DFT results

formula	symmetry	system	method	remark	result	measured
Zn2SeTe	P3m1	ε_biax = -1.5% in the (11-20) plane	r2SCAN	-	lowest zone-center optical phonon frequency (negative if imaginary) 45.41 cm^-1	-
MnZnTe2	P-4m2	-	PBE	not the ground state; doubtful: it includes the strain energy of another functional's geometry	formation enthalpy -0.26 eV per atom	-
CaTiO3	P4mm	-	GW (G₀W₀@PBEsol)	-	computed energy band gap 4.33 eV	CaTiO3 (orthorhombic, Pnma): band gap = 3.6 eV
HfWN2	P3m1	-	PET-OMat-S (machine-learned potential)	-	stiffness matrix element C44 24.43 GPa; isotropic Poisson ratio (VRH) 0.421; speed of sound (longitudinal, polycrystalline) 4.592 km/s; aggregate shear-wave velocity V_S 1.700 km/s; elastic Debye temperature θ_D 241.5 K	-
GeSi3	R3m	ε_biax = -1% in the (0001) plane	LDA	-	volume per atom 19.7 Å³/atom	-
CdZn2Se3	P3m1	-	AM05+U	-	computed energy band gap 1.03 eV	-
Pt2Ni2SiGe3	Pm	-	PBEsol	-	shortest bond length from Ge to its first coordination sphere 2.315 Å; maximum first-shell bond length around germanium 2.779 Å	-
Hf3Ta2NbC6	C2/m	ε_biax = -2% in the (001) plane	PET-MAD-S 1.6 (machine-learned potential)	-	energy relative to the unstrained structure 13.57 meV per atom; average in-plane stress (σ_xx + σ_yy)/2 (tensile > 0) -9.527 GPa	-
Ge9Si	R3m	-	PBEsol	-	unit-cell parameter a 3.993 Å; lattice constant c 48.89 Å; volumetric mass density 5.030 g/cc; mean distance to the closest neighbouring atom 2.437 Å	-
Ti2GaAl	P4/mmm	+0.75% biaxial strain in the (001) plane	LDA	-	volume per atom 15.1 Å³/atom	-
B32 LiCd	-	-	PBEsol+D3(BJ)	-	computed energy band gap 0.00 eV	-
WMo2VS8	Imm2	ε_biax = -2.4% in the (010) plane	r²SCAN+D3(BJ)	-	unit-cell parameter a 3.094 Å; cell parameter along the b axis 24.55 Å; lattice constant c 5.362 Å; volumetric mass density 5.572 g/cc; mean distance to the closest neighbouring atom 2.361 Å; shortest bond length from S to its first coordination sphere 2.323 Å	-
BiBr3	P6_322	ε_biax = -4.5% in the (0001) plane	LDA	-	volume per atom 30.6 Å³/atom	unstrained BiBr3 (C2/m): volume = 36.37 Å³/atom (diffraction)
BiLuO3	P3m1	-	MACE-MPA-0 (machine-learned potential)	-	volume per atom 14.1 Å³/atom	-
Ti3Mo3Si4	Amm2	on the lattice of Ti3Mo3Ga4	PBEsol	-	mean distance to the closest neighbouring atom 2.540 Å; ⟨d⟩ from the Si site to its 9 NNs 2.595 Å	-
Hg4MgSeTe4	I-4	uniaxial [110] strain of -1.5%	LDA	-	volume per atom 32.4 Å³/atom	-